half-Heusler TiNiSn in F-43m / rev-vdW-DF2 / V/N: 18 Å3/atom [lab value: volume 17.44 Å³/atom (diffraction)]
hexagonal Ir-Ni compound Ir11Ni in P-6m2, +2.4% uniaxial strain parallel to [1-100] / PBE / V/N: 14 Å3/atom
NbW2MoSi8 in Cmmm, +1.5% biaxial strain in the (100) plane / PBEsol (remark: doubtful: the average over energy may be far from the value at the Fermi level itself, and can even change the other way) / DOS within ~0.4 eV of EF: 0.243 states/eV per atom
monoclinic ordered AlP0.75As0.25 in Pm / GFN1-xTB (tight binding) / V/N: 21 Å3/atom
half-Heusler TiCoSb in F-43m / PBE0 / calculated electronic band gap: 2.2 eV
trigonal Mn-Co-Pt compound Mn2Co5Pt3 in P3m1 / PBEsol (remark: doubtful) / V/N: 12 Å3/atom
tetragonal perovskite BaTiO3, +3% equibiaxial strain in (110), other strain components zero / MACE-MPA-0+D3(BJ) (machine-learned potential) / energy relative to the unstrained structure: 20.59 meV per atom / average of the two in-plane principal stresses (tension taken as positive): 7.658 GPa
trigonal ordered Sn0.25Ge0.625Si0.125 in P3m1, -2.4% (0001) biaxial strain / SevenNet-l3i5 (machine-learned potential) / energy relative to the unstrained structure: 8.534 meV per atom / average of the two in-plane principal stresses (tension taken as positive): -2.251 GPa
TiSi3O8 in C2/m / PBE0 / calculated electronic band gap: 4.3 eV
CuPt-type In0.5Ga0.5P, +3% equibiaxial strain in (0001), other strain components zero / HSE06@PBE / calculated Eg^dir: 1.060 eV [lab value: unstrained In0.5Ga0.5P (CuPt-ordered, R3m): band gap 1.85 eV (298 K, ordered alloy, smallest gap observed)]
rhombohedral scandium indium aluminum oxide (ScIn2AlO6) in R3 / PBEsol / E_f: -2.4 eV atom⁻¹
trigonal ordered Cd0.5Zn0.5S in P3m1, +2.4% equibiaxial strain in (0001), other strain components zero / Stillinger-Weber (force field) / energy relative to the unstrained structure: 14.73 meV per atom / average of the two in-plane principal stresses (tension taken as positive): 4.253 GPa
PbAl2SnO6 in P-3m1 / PBE+D3(BJ) / DOS within ~0.2 eV of EF: 0.113 states/eV per atom
cubic CsCdCl3 in Pm-3m, +3% biaxial strain in the (001) plane / PBEsol (remark: without LO-TO splitting) / top zone-centre optical mode: 259 cm^-1
orthorhombic HgCdSeTe in Pmm2, -1.5% (010) biaxial strain / Stillinger-Weber (force field) / V/N: 30 Å3/atom
orthorhombic ordered In0.5Al0.5Sb in Amm2 / r²SCAN / DOS within ~0.2 eV of EF: 0.419 states/eV per atom
beta-WB, +0.75% uniaxial strain parallel to [001] / r²SCAN / DOS within ~0.2 eV of EF: 0.368 states/eV per atom / average electron speed at the Fermi level: 7.054 10⁵ m/s / energy relative to the unstrained structure: 0.771 meV per atom / uniaxial stress (tension positive): 3.283 GPa
trigonal ordered Sn0.125Si0.875 in P3m1 / PBEsol / lattice parameter a: 3.914 Å / cell length c: 13.01 Å / density ρ: 3.035 g/cm³ / average nearest-neighbor distance: 2.383 Å / minimum first-shell coordination distance d_min of Sn: 2.503 Å / longest Sn–neighbour distance in the first coordination sphere: 2.586 Å
hexagonal platinum silicide (Pt2Si3) in P63/mmc, -1.5% (0001) biaxial strain / PBE / lowest ω_opt(Γ) (< 0 if imaginary): -25.50 cm^-1
rhombohedral ordered AlP0.5As0.5 in R3m / GFN1-xTB (tight binding) / V/N: 22 Å3/atom
rhombohedral aluminum hydride (AlH3) in R-3c / PBE / Hill-averaged shear modulus GH: 42.00 GPa / isotropic Young's modulus in the Voigt–Reuss–Hill (VRH) scheme: 83.59 GPa / elastic stiffness constant C11: 70.86 GPa / elastic stiffness constant C12: -19.01 GPa / elastic stiffness constant C13: 14.79 GPa
ordered InSe0.75S0.25, ultrathin sheet / PBE (remark: doubtful) / IP: 6.0 eV
Ga6SSe2Te6, ultrathin sheet / PBE (remark: doubtful) / workfunction: 4.9 eV
monoclinic rhenium molybdenum oxide (ReMoO5) in Cc, -2% (100) biaxial strain / PBE / lattice parameter a: 12.90 Å / lattice parameter b: 4.770 Å / cell length c: 5.348 Å / density ρ: 7.457 g/cm³ / average nearest-neighbor distance: 1.887 Å / minimum first-shell coordination distance d_min of Re: 1.851 Å